W3MoSe2Te6 (P3m1)
functional: r2SCAN+rVV10
mean atomic volume: 24.3 A^3/atom

Cu2Ni (I4/mmm), uniaxial strain ∥ [110]: -0.8%
functional: PET-OMAD-S (machine-learned potential)
mean atomic volume: 10.9 A^3/atom

H (Pa-3), at 3 GPa
functional: vdW-DF
mean atomic volume: 7.8 A^3/atom

argutite (germanium(IV) oxide), uniaxial strain ∥ [110]: -1%
functional: DFT (PBEsol)
mean atomic volume: 9.4 A^3/atom
experiment: unstrained GeO2 (P42/mnm): volume = 9.22 Å³/atom (diffraction)

gallium monophosphide (P42/mnm)
functional: PET-OMAD-S (machine-learned potential)
mean atomic volume: 21.2 A^3/atom
experiment: GaP (F-43m): volume = 20.24 Å³/atom (diffraction)

Pb3Sn3SeS5 (Cm), +0.75% biaxial strain in the (100) plane
functional: DFT (PBEsol)
mean atomic volume: 25.9 A^3/atom

Cu2BaSe2 (I4/mmm)
functional: hybrid DFT (HSE06)
mean atomic volume: 21.8 A^3/atom
experiment: volume = 21.52 Å³/atom (diffraction)

dilithium oxide (Pnma), uniaxial strain ∥ [100]: -0.8%
functional: PET-OMAD-S (machine-learned potential)
mean atomic volume: 7.6 A^3/atom
experiment: unstrained Li2O (Fm-3m): volume = 8.18 Å³/atom (diffraction)

rock-salt BaO (Fm-3m), at 2 GPa
functional: WC
mean atomic volume: 20.2 A^3/atom

In2ZnSc (P4/mmm)
functional: hybrid DFT (HSE06)
mean atomic volume: 20.5 A^3/atom

MgNa2SiS4 (I-42m)
functional: DFT (r2SCAN)
mean atomic volume: 20.2 A^3/atom

Ag2AcBSe3S (P1)
functional: SevenNet-0 (machine-learned potential)
mean atomic volume: 22.7 A^3/atom

MoV2TaO6 (R3), 7.5 GPa
functional: hybrid DFT (HSE06)
remark: doubtful
mean atomic volume: 10.8 A^3/atom

MgGa3 (Pm-3m)
functional: vdW-DF3-opt2
mean atomic volume: 18.3 A^3/atom

CoNi3 (R-3m), +1.6% biaxial strain in the (0001) plane
functional: DFT (r2SCAN)
mean atomic volume: 10.8 A^3/atom

ZnBeTe2 (Pmc21)
functional: DFT (PBEsol)
mean atomic volume: 24.8 A^3/atom

Zn2MgBa (Amm2)
functional: MACE-MPA-0 (machine-learned potential)
mean atomic volume: 28.0 A^3/atom

In2CuAsTe2 (I-4m2)
functional: DFT-LDA
mean atomic volume: 28.4 A^3/atom

Ir2CaGe2 (Fmmm)
functional: DFT-LDA
mean atomic volume: 17.3 A^3/atom

Sn3Cd5Se8 (R-3m), -1.5% isotropic strain within the (0001) plane
functional: PET-OMat-S (machine-learned potential)
mean atomic volume: 24.9 A^3/atom

hafnium tungstate (P-3m1), -1.6% isotropic strain within the (0001) plane
functional: r2SCAN+D3(BJ)
mean atomic volume: 16.1 A^3/atom

ZnCuPtSr (R3m), uniaxial strain ∥ [1-100]: +1.6%
functional: hybrid DFT (HSE06)
mean atomic volume: 22.1 A^3/atom

ordered W0.5Mo0.5Si1.75Ge0.25 (I4mm)
functional: DFT (PBEsol)
mean atomic volume: 13.5 A^3/atom

Au4Sc (C2/m)
functional: hybrid DFT (HSE06)
mean atomic volume: 17.7 A^3/atom